DFT results

PBE predicts that ZrTiSi4 in Amm2, no. 38 has an a-axis lattice constant of 3.627 Å, a unit cell dimension b of 3.622 Å, a lattice parameter c of 14.23 Å, a mass per unit volume of 4.466 g cm⁻³, an average nearest-neighbor distance of 2.544 Å and a shortest interatomic contact of 2.409 Å.

PBE predicts that Si6SnGe5 in P31m has a harmonic mean of the directional hole effective masses of 0.162 m_e, a modulus of rigidity (Hill average) of 52.04 GPa, an E_Hill of 125.0 GPa, a maximum zone-centre phonon frequency ω_max of the modelled cell of 395.8 cm⁻¹, a polycrystalline Poisson's ratio ν (Hill average) of 0.201 and a Vickers hardness predicted by an empirical model of 7.858 GPa.

r2SCAN predicts that a neutral Se vacancy (V(Se)) (5-fold site) in NaPSe2 in C2/m, no. 12 (periodic cell with 32 atoms) has an average outward movement of the atoms coordinating the defect site of -0.971 Å and a largest displacement of a host atom of 1.043 Å.

PBE predicts that the (110) surface plane of tetrataenite (NiFe) (7.0-Å-thick slab) has a magnetization M of 1.7 μB/atom.

PBE+D3(BJ) predicts that GaGeTe in R-3m has an a-axis lattice constant of 4.070 Å, a lattice parameter c of 34.61 Å, a mass per unit volume of 5.418 g cm⁻³, an average nearest-neighbor distance of 2.521 Å and an average layer-to-layer distance of 11.54 Å. As measured, GaGeTe (R-3m) has a = 4.048, c = 34.734 Å (alpha, trigonal layered, 300 K, powder XRD) and a density of 5.46 g/cm³ (rhombohedral, calculated from lattice parameters, X-ray).

r2SCAN predicts that the (010) surface plane of Ni3In2Sb2 in Cm, no. 8 (6.1-Å-thick slab) has a density of states within about 0.2 eV of the Fermi energy of 0.547 states/eV per atom.

PBEsol predicts that a neutral Sn vacancy (V(Sn)) in SnSiGe2 in R3m, no. 160 (28-atom simulation cell, with respect to the elemental phases) (remark: doubtful: it includes the strain energy of another functional's geometry) has a formation energy E_f of 2.2 eV.

PBE predicts that BaSr3Sn4O12 in P-42m, no. 111 (remark: doubtful) has a harmonic mean of the directional hole effective masses of 2.437 m_e.

r2SCAN gives a neutral S vacancy (V(S)) in zirconium sulfocarbide MAX phase (periodic cell with 32 atoms) (remark: doubtful) a density of states within about 0.4 eV of the Fermi energy of 0.254 states/eV per atom.

HSEsol predicts that SnGeBi4Se8 in Cm, no. 8 has a calculated direct gap Eg,dir of 0.218 eV.

PBE gives B1 calcia an a-axis lattice constant of 4.825 Å, a mass per unit volume of 3.315 g cm⁻³, an average nearest-neighbor distance of 2.413 Å and an average distance from Ca to its 6 nearest neighbors of 2.413 Å. In the lab, CaO (Fm-3m) shows a = 4.8 Å (sodium chloride structure, 298 K) and a density of 3.34 g/cm³ (cubic, 298 K).

PBEsol gives the (010) surface of V2SbTeS in P21/m (11.6 Å film) an E_vac − EF of 4.6 eV.